Computed values

AlAs$_2$BiIn$_2$ in P3m1, at 3 GPa by r2SCAN meta-GGA → volume 28.1 Å³/atom
Hg$_2$O$_4$W in C2/c by r2SCAN+rVV10 → volume 16.1 Å³/atom
Cu2AuIn in F-43m, at 4 GPa by r2SCAN+D3(BJ) → volume 14.9 Å³/atom
C$_2$NbSc in P4/mmm by r2SCAN meta-GGA → volume 11.7 Å³/atom
W in Im-3m by DFT (PBE) → volume 16.1 Å³/atom [lab value: volume = 15.85 Å³/atom (298 K, diffraction)]
ordered Ta$_{0.5}$Nb$_{0.5}$N in P321 by DFT (PBEsol) → volume 11.2 Å³/atom
Li$_2$O$_6$WZr in R3, -3% biaxial strain in the (0001) plane by SevenNet-0+D3(BJ) (machine-learned potential) → volume 10.6 Å³/atom
AuCuO$_2$ in R-3m, at 4 GPa by DFT (PBEsol) (remark: doubtful) → volume 11.4 Å³/atom
cubic TeZn, +0.8% uniaxial strain along [001] by bond-order (force field) → volume 27.4 Å³/atom [lab value: unstrained TeZn (F-43m): volume = 28.08 Å³/atom (diffraction)]
CuPt-ordered In$_{0.5}$Ga$_{0.5}$Sb, -1.6% biaxial strain in the (0001) plane by PET-MAD-S 1.6 (machine-learned potential) → volume 31.3 Å³/atom
Cs3AuS in P63/mmc by r2SCAN meta-GGA → volume 51.3 Å³/atom
CaNa$_2$O$_4$Zr in P-1 by DFT (PBEsol) → volume 12.9 Å³/atom
GeS$_6$SrTe in P-31m by r2SCAN meta-GGA → volume 25.0 Å³/atom
CoGa$_2$Mn$_3$V$_2$ in R3m by MACE-MPA-0 (machine-learned potential) → volume 12.3 Å³/atom
TaW$_4$ in R-3m by PET-OMat-S (machine-learned potential) → volume 16.5 Å³/atom
Co$_4$RuSi$_{10}$ in C2/m by DFT (PBE) → volume 13.2 Å³/atom
AlCu in P4/mmm, -1% biaxial strain in the (110) plane by DFT (PBE) → volume 13.3 Å³/atom [lab value: unstrained AlCu (C2/m): volume = 14.03 Å³/atom (diffraction)]
Cd3ZnTe2Se2 in Amm2, -3.6% uniaxial strain along [001] by r2SCAN meta-GGA → volume 30.1 Å³/atom
rutile MgF2 in P42/mnm, at 5 GPa by r2SCAN meta-GGA → volume 10.3 Å³/atom [lab value: MgF2 (P42/mnm) at ambient pressure: volume = 10.73 Å³/atom (diffraction)]
MoW$_6$ in Fmmm, +1% biaxial strain in the (010) plane by DFT (PBEsol) → volume 15.8 Å³/atom
Ni$_3$Pb$_2$S$_2$ in R-3m, +3% biaxial strain in the (0001) plane by SCAN → volume 18.2 Å³/atom [lab value: unstrained Ni3Pb2S2 (R-3m): volume = 17.51 Å³/atom (diffraction)]
tetragonal O$_3$W in P4/nmm, -3% biaxial strain in the (110) plane by MACE-MPA-0 (machine-learned potential) → volume 13.7 Å³/atom [lab value: unstrained O3W (P4/nmm): volume = 13.83 Å³/atom (diffraction)]
AlGaO$_3$ in R3 by DFT (PBE) → volume 9.8 Å³/atom
rhombohedral BaO$_3$Ti in R3m, -1.6% uniaxial strain along [0001] by DFT (PBE) → volume 13.3 Å³/atom [lab value: unstrained BaO3Ti (R3m): volume = 12.83 Å³/atom (diffraction)]